At the r²SCAN+rVV10 level, a sheet of GeSb2Te4 (remark: doubtful) shows an ionisation energy of 4.74 eV.
In the lab, SiC (3-layer polytype, F-43m) shows a highest zone-centre phonon of 795 cm⁻¹ (Raman). According to DFT (PBEsol), 6H-SiC (P63mc) (remark: without LO-TO splitting) has a highest phonon wavenumber at q = 0 (without LO–TO splitting) of 936 cm^-1.
According to GFN1-xTB (tight binding), CSi5 (P3m1) has an atomic volume of 18.3 Å^3/atom.
When Bi2Pb2Se5 (P-3m1) is measured, a = 4.22, c = 16.42 Å (Bi2Pb2Se5 type). According to rev-vdW-DF2, Bi2Pb2Se5 (P-3m1, #164) has a lattice parameter along the a axis of 4.249 Å, a unit-cell parameter c of 16.76 Å, a theoretical density of 7.775 g/cm³ and an average distance from each atom to its closest neighbor of 2.984 Å.